First-principles data

crystal & space group & functional & remark & result & measured \\
\hline
EuIn2As2 & P63/mmc, No. 194 & revPBE+D3 & - & spin moment of Eu 6.79 μB & - \\
akermanite dicalcium magnesium disilicate & - & r2SCAN & - & bulk modulus 97 GPa & bulk modulus = 93.5 GPa (powder, synchrotron X-ray diffraction) \\
inverse spinel magnesium thioindate & Imma, No. 74 & vdW-DF3-opt2 & - & isotropic shear modulus 25.7 GPa; isotropic Young's modulus 68.7 GPa; isotropic Poisson's ratio 0.335 & - \\
alpha-tetraphosphorus trisulfide & - & r2SCAN+D4 & - & volume 25 Å³ per atom & volume = 24.29 Å³/atom (diffraction) \\
zirconium tin carbide MAX phase & - & vdW-DF-cx & - & formation energy -0.9 eV per atom & - \\
orthorhombic heptachromium tricarbide & - & optB88-vdW & - & formation energy -0.1 eV per atom & formation enthalpy = -149.2 kJ/mol (298 K, adiabatic oxygen combustion calorimetry) \\
Ba3Dy2P4S16 & Pbcn, No. 60 & B3LYP & 4f levels left out & calculated least direct gap 3.87 eV & - \\
K3Mo10O30 & C2/m, No. 12 & HSEsol & - & net magnetic moment 0.0 μB per atom & - \\
CsCl-type GdRh & - & r2SCAN & - & volume 21 Å³ per atom & volume = 20.27 Å³/atom (diffraction) \\
θ-CuAl2 & I4/mcm & BLYP & - & bulk modulus 80 GPa & bulk modulus = 117 GPa (powder, equation of state fit) \\
D8₈ Mn5Si3 & - & vdW-DF3-opt2 & - & lattice constant a 6.732 Å; lattice constant c 4.601 Å & a = 6.898, c = 4.802 Å (hexagonal D8_8) \\
InAlP2 & I-42d & r2SCAN0 & - & calculated band gap 3.1 eV & Al0.5In0.5P (alloy, F-43m): smallest direct gap = 2.61 eV (film, 6e+17 carriers per cm³, p-type cladding layer in laser structure, photoreflectance) \\